Within MS2, spinel Cr2HgS4 is found to have a net moment of 0.9 μB/atom. Experimentally, Cr2HgS4 (Fd-3m) has a saturation moment per atom of 0.8571 μB (2 K, SQUID magnetometry).
Within r2SCANh, B2 NiTi is found to have an isotropic shear modulus of 84.7 GPa, an isotropic Young's modulus of 215 GPa, an isotropic Poisson's ratio of 0.272, an elastic constant C11 of 236 GPa, an elastic constant C12 of 118 GPa and an elastic constant C13 of 118 GPa. When it is measured, the Young's modulus is 83 GPa (austenite, approximate), the Poisson's ratio is 0.33 (austenite, typical value for wire), the C11 is 180 GPa (B2) and the C12 is 150 GPa (B2). When NiTi (phase not stated) is measured, the shear modulus is 27 GPa (parent (austenite) phase).
YbTe [Fm-3m] was studied in PBEsol, at 300 K with vibrations, on the crystal relaxed again in that, where its volume equals 30 Å³/atom. As measured, it has a volume of 32.31 Å³/atom (diffraction).
GdPt2 [Fd-3m] was studied in r2SCAN+D3, where its net moment equals 2.4 μB/atom. As measured, it has a net moment of 2.33 μB/atom (roughly, by magnetic measurements).
scheelite-type NaIO4 [I41/a] was studied in PBE+D3, where its electronic permittivity equals 3.25.
Within BEEF-vdW, AgTlCs2Br6 [#225] is found to have an energy of formation of -1.1 eV/atom.
Within r2SCAN-L, Ag2KPS4 [#121] is found to have a lattice constant a of 6.668 Å and a lattice constant c of 8.171 Å. When it is measured, a = 6.598, c = 8.155 Å (single crystal, 293 K, single-crystal X-ray diffraction).
U3Si [#140] was studied in vdW-DF2 (remark: in its own antiferromagnetic order), where its net moment equals 0.0 μB/atom.
marshite (CuI) was studied in GGA-PBEsol, where its volume equals 26 Å³/atom. As measured, it has a volume of 29.08 Å³/atom (diffraction).
Within r2SCAN0, double perovskite NbGdBa2O6 [#87] is found to have a net moment of 0.7 μB/atom.
Within revPBE+D3, layered perovskite Ti2Nd2O7 (remark: 4f levels left out) is found to have a computed least direct gap of 2.99 eV.
Within revPBE+D3, cubic perovskite MnKF3 [#221] is found to have a spin moment of Mn of 4.16 μB. In experiments on it, the ordered moment is 5 μB (perovskite, for Mn).
Within G0W0 from r2SCAN, plus r2SCAN's shift by spin-orbit coupling, RbH3Se2O6 [#19] (r2SCAN-optimized structure) is found to have a computed band gap of 7.1 eV. Experimentally, it has an optical gap of 4.84 eV (single crystal, 293 K, optical absorption edge).
Within LAK, α-Nb2C [#62] is found to have an energy of formation of -0.6 eV/atom. In the lab, Nb2C (phase not stated) shows a formation enthalpy of -45.4 kcal/mol (298 K).
SnZr2C MAX phase was studied in SCAN, where its elastic constant C33 equals 255 GPa, its elastic constant C44 equals 98.3 GPa and its elastic constant C66 equals 86.2 GPa.
Al2MnO4 spinel [#227] was studied in RPBE, where its volume equals 10 Å³/atom.
CsSnI3 [Pnma] was studied in r²SCAN (remark: it relaxed far from the starting structure), where its lattice constant a equals 8.873 Å and its lattice constant c equals 8.580 Å. When it is measured, a = 10.35, b = 4.763, c = 17.684 Å (300 K, diffraction, on the paper's own axes).
Within r²SCAN, Cr2CoO4 spinel is found to have a lattice constant a of 8.315 Å. Experiment gives it a = 8.34 Å (H1_1 (spinel type), diffraction).
RbC8 [#70] was studied in BEEF-vdW, where its volume equals 14 Å³/atom.
Li2SiO3 [#36] was studied in r²SCAN, where its cohesive energy equals 5.44 eV per atom.
orthorhombic NaBF4 was studied in RPBE, where its computed band gap equals 7.6 eV.
Within B3LYP, rhombohedral Bi2Te3 [#166] (remark: it relaxed far from the starting structure; the highest polar mode's) is found to have a TO phonon at Γ of 137 cm⁻¹.
Within LAK, B2 IrSc is found to have a lattice constant a of 3.243 Å. In experiments on IrSc (Pm-3m), a = 3.205 Å (CsCl type).
Nb2SnC MAX phase [P63/mmc] was studied in AM05, where its bulk modulus equals 178 GPa. When Nb2SnC (P63/mmc) is measured, the bulk modulus is 180 GPa (211 MAX phase, hexagonal, powder, 300 K, high-pressure synchrotron XRD in DAC).
sillenite-type Bi12SiO20 was studied in GGA-PBE, where its isotropic shear modulus equals 25.2 GPa, its isotropic Young's modulus equals 65.0 GPa, its isotropic Poisson's ratio equals 0.288, its elastic constant C11 equals 104 GPa, its elastic constant C12 equals 24.7 GPa and its elastic constant C13 equals 24.7 GPa. Experiment gives Bi12SiO20 (I23) a shear modulus of 33 GPa, a Young's modulus of 84 GPa, a Poisson's ratio of 0.28, a C11 of 129.8 GPa and a C12 of 29.4 GPa (sillenite).
rhombohedral B4C was studied in r²SCAN, where its lattice constant a equals 5.634 Å and its lattice constant c equals 12.077 Å. In experiments on B4C (R-3m), a = 5.6, c = 12.12 Å (rhombohedral boron carbide, hexagonal axes, X-ray diffraction).
Within HSE06, Reuss's bound, as under hydrostatic pressure, dwornikite (NiSO4·H2O) is found to have a bulk modulus of 59 GPa. As measured, it has a bulk modulus of 63.4 GPa (single crystal, single-crystal XRD in a diamond-anvil cell to 2.3 GPa).
Within HSE06, smithsonite (ZnCO3) [#167] is found to have a bulk modulus of 128 GPa. In the lab, it shows a bulk modulus of 124 GPa (compression equation of state).
In4(P2S6)3 [P21/c] was studied in HSE06, where its computed least direct gap equals 2.57 eV.
AlCl3 [#12] was studied in optB86b-vdW, where its lattice constant a equals 5.940 Å, its lattice constant b equals 10.281 Å, its lattice constant c equals 6.122 Å and its cell angle β equals 108.45 degrees. As measured, it has a = 5.914, b = 10.234, c = 6.148 Å (diffraction structure refinement, on the paper's own axes).
Within rVV10, gupeiite (Fe3Si) is found to have a bulk modulus of 203 GPa.
full-Heusler GaFeCo2 was studied in LDA, where its net moment equals 1.2 μB/atom. When GaFeCo2 (Fm-3m) is measured, the saturation moment per atom is 1.26 μB.